Simulation summary

Calculations on the lanthanum bromide LaBr2 (R3m, No. 160) (biaxially strained by +2.4% in the (0001) plane) with r²SCAN+D3(BJ) yield a V/N of 35 Å^3/atom. Measurements on unstrained LaBr2 (P63/mmc) find a volume of 33.71 Å³/atom (diffraction).
With HSE03, we obtain for chalcopyrite CuBSe2 a calculated minimum direct band gap of 2.209 eV.